Calculated properties

Task: estimate the DFT-PBEsol result for Cu6SnO8 (Fm-3m, no. 225) (at p = 6 GPa).
Answer: cell volume per atom 12.2 Å^3/atom

Task: estimate the MACE-MPA-0 (machine-learned potential) result for La2Ni4ZnGa3 (P-4m2, no. 115) (+2.4% strain applied along the [110] axis).
Answer: cell volume per atom 17.8 Å^3/atom

Task: estimate the MACE-MPA-0 (machine-learned potential) result for Pb2Cd2SnSe5 (C2/m, no. 12).
Answer: cell volume per atom 26.9 Å^3/atom

Q: What does PET-MAD-S 1.6 (machine-learned potential) give for Sr2PdGa3 (Fmmm, no. 69)?
A: The cell volume per atom is 25.2 Å^3/atom.

Task: estimate the PET-OMAD-S (machine-learned potential) result for Ta4ZnPbC2 (P-6m2, no. 187).
Answer: cell volume per atom 14.9 Å^3/atom

Task: estimate the DFT-r2SCAN result for ordered PtSe0.125S0.875 (P1, no. 1).
Answer: cell volume per atom 17.5 Å^3/atom

Task: estimate the DFT-r2SCAN result for CrTe2 (Pnnm, no. 58) ((001)-plane biaxial strain: +0.5%) (remark: not the ground state).
Answer: cell volume per atom 25.7 Å^3/atom

Task: estimate the DFT-r2SCAN result for VCo3 (P6_3/mmc, no. 194) ((0001)-plane biaxial strain: +3%).
Answer: cell volume per atom 11.0 Å^3/atom
When unstrained VCo3 (P6/mmm) is measured, the volume is 11.21 Å³/atom (diffraction).

Q: What does HSE06+D3 give for ZrS3 (Cmcm) (at 3 GPa)?
A: The cell volume per atom is 19.9 Å^3/atom.

Task: estimate the DFT-r2SCAN result for SrPt4Sb6 (C2/c, no. 15).
Answer: cell volume per atom 24.5 Å^3/atom

Q: What does BEEF-vdW give for Zr2HgAl (Amm2, no. 38)?
A: The cell volume per atom is 21.2 Å^3/atom.

Q: What does DFT-PBEsol give for W2Pt4Ni3 (C2/m, no. 12) (-1.2% strain applied along the [100] axis)?
A: The cell volume per atom is 13.5 Å^3/atom.

Task: estimate the r2SCAN+rVV10 result for SbSiSe (P4/nmm, no. 129).
Answer: cell volume per atom 22.4 Å^3/atom

Task: estimate the PET-MAD-S 1.6 (machine-learned potential) result for ordered Al0.625Ga0.375N (C222, no. 21) (+1.5% strain applied along the [100] axis).
Answer: cell volume per atom 8.7 Å^3/atom

Task: estimate the DFT-r2SCAN result for wurtzite-stannite Cu2HgGeS4 (Pmn2_1, no. 31) (at p = 4 GPa).
Answer: cell volume per atom 19.0 Å^3/atom
In the lab, Cu2HgGeS4 (I-42m) at ambient pressure shows a volume of 19.84 Å³/atom (diffraction).

Q: What does DFT-PBEsol give for Mo4Co3Ir (Pmm2) (at 6 GPa)?
A: The cell volume per atom is 12.8 Å^3/atom.